Computed values

* AlB3N2Sb2 (R3m): MACE-MPA-0 (machine-learned potential) (remark: doubtful: it relaxed to a cell whose proportions differ from the given one's by over 8%; without LO-TO splitting) ω<sub>max</sub>(Γ) 867 cm-1
* SiC (silicon carbide) (P3m1), uniaxial strain ε = +2% along [0001]: PBEsol (remark: without LO-TO splitting) ω<sub>max</sub>(Γ) 889 cm-1 [observed: unstrained SiC (3C (zinc blende), F-43m): highest zone-centre phonon 797.5 cm⁻¹ (292 K, FTIR reflectance)]